SmNiSi2 (space group Cmcm, orthorhombic); DFT-r2SCAN; mean atomic volume: 16.7 Å^3/atom
Mg5Cu3 (space group P4/mmm, tetragonal); DFT-r2SCAN; mean atomic volume: 16.9 Å^3/atom
RhCu8Zn6 (space group R-3, rhombohedral); DFT-r2SCAN; mean atomic volume: 12.9 Å^3/atom
Ca2CrO4 (space group Pna2_1, orthorhombic); r2SCAN+U; mean atomic volume: 12.8 Å^3/atom
Ba2ScPd4Sn3 (space group P-4m2, tetragonal); DFT-r2SCAN; mean atomic volume: 24.4 Å^3/atom
Ag2BiAuCl6 (space group P1, triclinic); r2SCAN+rVV10; mean atomic volume: 26.6 Å^3/atom
C14H12CuN2O8S2 (space group P-1); r2SCAN+rVV10; mean atomic volume: 9.7 Å^3/atom; vs measured: volume 10.02 Å³/atom (100 K, diffraction)
RuRh5Ga6 (space group Immm, orthorhombic); DFT-r2SCAN; mean atomic volume: 13.5 Å^3/atom
Zr4IrPt (space group P4/mcc, tetragonal); DFT-r2SCAN; mean atomic volume: 20.2 Å^3/atom
BaPt3GeSb (space group Cmcm, orthorhombic); DFT-r2SCAN; mean atomic volume: 25.0 Å^3/atom
LiMg2NpO6 (space group R3, rhombohedral); DFT-r2SCAN; mean atomic volume: 11.4 Å^3/atom
ordered PdSn0.5Ge0.5 (space group P2_1/m, monoclinic); DFT-r2SCAN; mean atomic volume: 17.9 Å^3/atom
FeZn2 (space group I41/amd); DFT-r2SCAN; mean atomic volume: 13.0 Å^3/atom
CsRbNpF6 (space group P-31c, trigonal); DFT-r2SCAN; mean atomic volume: 24.9 Å^3/atom
ordered Sn0.5Ge0.5Se (space group Pmn2_1, orthorhombic); r2SCAN+rVV10; mean atomic volume: 25.3 Å^3/atom
La2HfPt4Si3 (space group P-4m2); DFT-r2SCAN; mean atomic volume: 19.3 Å^3/atom
RhAl8 (space group I4/mmm, tetragonal); DFT-r2SCAN; mean atomic volume: 15.3 Å^3/atom
Ca2LaZn2Ga2 (space group R-3m); DFT-r2SCAN; mean atomic volume: 26.2 Å^3/atom
Ba2Mg3Zn4 (space group Cmce, orthorhombic); DFT-r2SCAN; mean atomic volume: 25.8 Å^3/atom
MnIn2VCl6 (space group P-1, triclinic); r2SCAN+U; mean atomic volume: 24.8 Å^3/atom
LiCa3SbO6 (space group R-3c); DFT-r2SCAN; mean atomic volume: 12.5 Å^3/atom
telluronevskite (Bi3TeSe2) (space group P-3m1, trigonal); r2SCAN+rVV10; mean atomic volume: 31.6 Å^3/atom
PtTe (space group P42/mmc); r2SCAN+rVV10; mean atomic volume: 26.1 Å^3/atom; vs measured: PtTe (P63/mmc): volume 19.93 Å³/atom (diffraction)
Ca3Cd(CO3)4 (space group R32, rhombohedral); DFT-r2SCAN; mean atomic volume: 12.4 Å^3/atom
Ca2LaZn6 (space group P6/mmm, hexagonal); DFT-r2SCAN; mean atomic volume: 22.2 Å^3/atom
KTlZn2Cl8 (space group C2/m, monoclinic); r2SCAN+rVV10; mean atomic volume: 26.7 Å^3/atom
C9H13N4NdO9 (space group P-1); r2SCAN+rVV10; mean atomic volume: 8.9 Å^3/atom
Cu3(SeO3)2F2 (space group C2/m, monoclinic); r2SCAN+U+rVV10; mean atomic volume: 13.1 Å^3/atom
Zr6CrIn2 (space group P-62m, hexagonal); DFT-r2SCAN; mean atomic volume: 22.3 Å^3/atom
La2Pd6Cu (space group C2/m); DFT-r2SCAN; mean atomic volume: 18.7 Å^3/atom
BiPtTe (space group P21/m); r2SCAN+rVV10; mean atomic volume: 25.9 Å^3/atom
Mg2PdZn5 (space group I4/mmm); DFT-r2SCAN; mean atomic volume: 15.2 Å^3/atom